Calculated properties

Pb3Sn3S2Se4 (C2, #5), +0.5% biaxial strain in the (010) plane / TPSSh (remark: doubtful: the gap is so narrow that the bands may be crossed or inverted) / computed VBM–CBM gap: 0.13 eV
Cd4MgAgLa (P4/mmm, #123) / HSE12s (remark: without LO-TO splitting) / top zone-centre optical mode: 190 cm⁻¹
Al4In2As3PSb2 (C2, #5) / r2SCAN / ΔH_f: -0.42 eV per atom
Ga2ZnAuLa (I-4m2, #119) / r2SCAN / bulk resistivity × MFP, c direction: 11.77 10⁻¹⁶ Ω m²
Pt2ZrHfSe4Te4 (C2/m, #12) / optB88-vdW / V/N: 26.5 A^3/atom
niobium pentoxide (Nb2O5) (C2/m, #12) / SOGGA11 (remark: doubtful: it relaxed to a cell whose proportions differ from the given one's by over 8%) / V/N: 18.4 A^3/atom; vs expt.: volume 14.64 Å³/atom (diffraction)
potassium azide (KN3) (R-3m, #166) / r2SCAN (remark: without LO-TO splitting) / top zone-centre optical mode: 2226 cm⁻¹; vs expt.: KN3 (I4/mcm): highest zone-centre phonon 2002 cm⁻¹ (infrared)
SnBa4SiO8 (Pm, #6) / r2SCAN / avg. 1NN shell distance (O site): 1.799 Å
Fe3Si (Fm-3m), -0.8% uniaxial strain along [001] / r2SCAN / magnetic moment per atom: 1.65 μB per atom; vs expt.: unstrained Fe3Si (Fm-3m): net moment 1.2 μB/atom (roughly)
Ni3Ta (Fmmm, #69) / r2SCAN / V/N: 12.0 A^3/atom; vs expt.: Ni3Ta (Pmmn): volume 12.22 Å³/atom (diffraction)
AuRb3Br2 (Immm, #71) / GW (G0W0@HSE06) / computed VBM–CBM gap: 5.80 eV
Cu3Cr (Fm-3m, #225) / PBEsol (remark: not the ground state) / K_0: 142 GPa
AlBN2 (Pc, #7), +1% uniaxial strain along [001] / LDA / computed VBM–CBM gap: 2.60 eV
AlNi6Zr (P4/mmm, #123) / r2SCAN / electron-phonon resistivity at 300 K: 18.0 μΩ·cm
Zr2SnBaO6 (Imm2, #44) / SevenNet-l3i5+D3(BJ) (machine-learned potential) / ΔH_f: -2.88 eV per atom
Al2CuTi (Imm2, #44), on the lattice of CoCuAl2 / LDA / density of states N(E) averaged over approximately E_F ± 0.2 eV: 0.799 states/eV per atom / average Fermi velocity: 3.462 10⁵ m/s